Crystal, Symmetry, System, Functional, Remark, Result, lab value
cubic double perovskite Ba2CaMoO6, -, -, HSE06@PBE, -, calculated minimum direct energy gap 4.009 eV, -
SnSi2C3, Imm2, -, DFT (r2SCAN), -, average ε_∞ 7.480; polarization-averaged long-wavelength refractive index 2.735, -
tetragonal Au4 In2 Rb1, I4/mcm, +0.8% uniaxial strain along [001], DFT (r2SCAN), -, "near-Fermi-level density of states (DOS, window half-width ≈ 0.4 eV) 0.348 states/eV per atom; strain energy per atom 0.602 meV atom⁻¹; stress along the uniaxial loading direction (positive for tension) 1.003 GPa", -
ZnSnO2, P4mm, at 2 GPa, rev-vdW-DF2, -, calculated E_g 1.21 eV, -
CdMnTe2, P4/mmm, -, DFT (PBE), not the ground state, "near-Fermi-level density of states (DOS, window half-width ≈ 0.2 eV) 0.297 states/eV per atom; average Fermi velocity 5.624 10⁵ m/s; spin polarization P close to the Fermi level 49.05 %; largest on-site spin moment 4.297 Bohr magnetons; total energy with respect to the P-3m1 structure 20.26 meV atom⁻¹", -
monoclinic Co1 Fe2 Mn1 Ni8, C2/m, +2% uniaxial strain along [100], SevenNet-0 (machine-learned potential), -, strain energy per atom 2.279 meV atom⁻¹; stress along the uniaxial loading direction (positive for tension) 3.299 GPa, -
monoclinic S3 Se1 Sn2, Pm, on the lattice of W2S3Se, DFT (LDA), -, "near-Fermi-level density of states (DOS, window half-width ≈ 0.2 eV) 0.341 states/eV per atom", -
trigonal Cd2 Hg1 S2 Se1, P3m1, -, DFT (PBE), without LO-TO splitting, highest Γ-point phonon frequency 271 cm^-1, -
monoclinic Co1 Li1 O8 V3, C2/m, -, DFT (r2SCAN), -, largest on-site spin moment 2.620 Bohr magnetons, -
Ag3Cu3Sn2, Amm2, -1.6% biaxial strain in the (001) plane, DFT (PBEsol), doubtful, strain energy per atom 3.931 meV atom⁻¹, -
hexagonal Mo2 S1 Se3, P-6m2, "-1.5% biaxial strain in the (0001) plane, other dimensions held", HSE06@PBE, -, calculated minimum direct energy gap 1.710 eV, -
rhombohedral Pb1 Si1 Sn2, R3m, -, PET-OMAD-S (machine-learned potential), -, average volume per atom 32.1 Å3/atom, -
rock-salt PbTe, Fm-3m, "+1% biaxial strain in the (001) plane, other dimensions held", PBE0@PBE, -, calculated E_g 1.64 eV, unstrained PbTe (Fm-3m): band gap = 0.3 eV (approximate)
SnCd3Se3Te, Pmmm, -, rev-vdW-DF2, -, enthalpy of formation -0.40 eV/atom, -
CdI2-type HfSe2, -, +1.5% biaxial strain in the (0001) plane, GW (G0W0@LDA), -, calculated minimum direct energy gap 1.888 eV, "unstrained HfSe2 (1T, P-3m1): smallest direct gap = 2.02 eV (reflectivity)"
monoclinic Co2 Pd1 Ru1 Si8, P2/m, -, MACE-MPA-0 (machine-learned potential), without LO-TO splitting, highest Γ-point phonon frequency 362 cm^-1, -